First-principles data

1. titanium orthosilicate in #3, under biaxial strain of -1.5% in the (001) plane: DFT-r2SCAN calculated bandgap energy 4.49 eV
2. InGaSe2, two-dimensional (2D) nanosheet: DFT-HSE06 calculated bandgap energy 2.59 eV
3. KNbO3 in Pm-3m: DFT-HSE06 calculated bandgap energy 2.67 eV
4. iron platinum in #166: DFT-PBEsol calculated bandgap energy 0.00 eV [experiment: FePt (P4/mmm): band gap = 0 eV (metallic, no gap)]
5. Ti3SiO8 in C2/m, +2% biaxial strain in the (001) plane: GFN1-xTB (tight binding) calculated bandgap energy 1.39 eV
6. Hf3TiAl2C2 in #164, P-3m1 atomic arrangement with 17% mixed pairs: r2SCAN+rVV10 calculated bandgap energy 0.00 eV
7. MgNi2In in #225, in the unit cell of MgAg2In: DFT-PBE calculated bandgap energy 0.00 eV
8. Ga2Al3PSb4 in #160, (0001) biaxial strain, ε∥ = +2%, ε⊥ = 0: revTPSS (remark: doubtful: the gap is so narrow that the bands may be crossed or inverted) calculated bandgap energy 0.08 eV
9. cubic perovskite calcium hafnate in #221, under 8 GPa pressure: HSE06@PBE calculated bandgap energy 5.56 eV
10. SrAl2HfO6 in #44, under uniaxial strain of -4.5% in the [100] direction, other dimensions fixed: DFT-PBE calculated bandgap energy 4.09 eV
11. BYNO in #225, under biaxial strain of +1% in the (111) plane: HSE06@PBE calculated bandgap energy 4.72 eV [experiment: unstrained Ba2YNbO6 (Fm-3m): band gap = 3.8 eV (powder, diffuse reflectance)]
12. NaAgH2O2 in #6: DFT-PBEsol calculated bandgap energy 0.00 eV
13. Hf3Si3N8 in Imm2, at 4 GPa: HSE06@PBE calculated bandgap energy 2.74 eV
14. Cs3KRb2Cl3Br3 in #35, under biaxial strain of +3.6% in the (010) plane: DFT-r2SCAN calculated bandgap energy 4.61 eV
15. chloromagnesite (magnesium chloride): HSE06@PBE calculated bandgap energy 6.96 eV [experiment: band gap = 9.2 eV]
16. TlGa3AlN5 in #160: DFT-HSE06 calculated bandgap energy 0.79 eV
17. AlB3N2P2 in Pmm2: GFN1-xTB (tight binding) (remark: doubtful: the gap is so narrow that the bands may be crossed or inverted) calculated bandgap energy 0.06 eV
18. NaLi7O4 in #8, (010) biaxial strain, ε∥ = +1%, ε⊥ = 0: HSE06@PBE calculated bandgap energy 5.87 eV
19. orthorhombic barium metaplumbate, under uniaxial strain of +1% in the [100] direction, other dimensions fixed: DFT-r2SCAN calculated bandgap energy 0.31 eV
20. HfZrSb2ICl, two-dimensional (2D) nanosheet: optB88-vdW calculated bandgap energy 0.00 eV
21. W3MoS7Se in P3m1: rev-vdW-DF2 calculated bandgap energy 0.79 eV
22. AgMg2GaSe4 in #31: HSE06@PBE calculated bandgap energy 2.51 eV
23. MoWSe2Te2 in #187: DFT-PBE calculated bandgap energy 0.43 eV
24. Zn3InAlO6 in #160, under 5 GPa pressure: DFT-PBE (remark: doubtful: the gap is so narrow that the bands may be crossed or inverted) calculated bandgap energy 0.12 eV